Compound, Symmetry, Case, Functional, Remark, Volume per atom [A^3/atom], experiment
Ir1.5Al2.5C3, R-3m, random solid solution, r²SCAN, "The cell didn't keep the structure that is given, since its atoms lie 0.32 Å (rms) from their sites, so its values are those of a distorted form", 12.0, -
V0.25Lu0.75B2, P6/mmm, random alloy, r²SCAN, -, 10.2, -
Sc0.625La0.375VO4, I41/amd, random solid solution, r²SCAN, -, 13.0, -
Zr8C5N3, R-3m, -, r²SCAN, -, 12.7, -
Mg0.767Sc0.233Se, Fm-3m, random solid solution, r²SCAN, -, 20.6, -
RbTl2IrBr8 (rubidium thallium iridium bromide), P2/m, -, r2SCAN+rVV10, -, 31.6, -
SrIr2P2, P3221, -, r²SCAN, -, 18.6, -
PdPtTe, C2/m, -, r2SCAN+rVV10, -, 21.3, -
Al0.244Ga0.756Sb, F-43m, random solid solution, r2SCAN+rVV10, -, 28.6, -
Cu2ZnSi0.5Ge0.5Te4, I-42m, random solid solution, r2SCAN+rVV10, -, 26.5, -
Rh0.5Sb1.5Te3, R-3m, random solid solution, r2SCAN+rVV10, -, 30.5, -
Mg0.5Sc0.5Ni2Sn, Fm-3m, random solid solution, r²SCAN, -, 14.7, -
GdLaSn2O7, Fd-3m, random alloy, r²SCAN, -, 13.5, -
BiAlCl6, P21/c, -, r2SCAN+rVV10, -, 28.4, volume 29.79 Å³/atom (diffraction)
beta-dinickel diphosphate, -, -, r2SCAN+U, -, 10.5, Ni2P2O7 (P21/c): volume 10.71 Å³/atom (diffraction)
Sr2V0.75Ti0.25O4, I4/mmm, random solid solution, r2SCAN+U, -, 13.4, -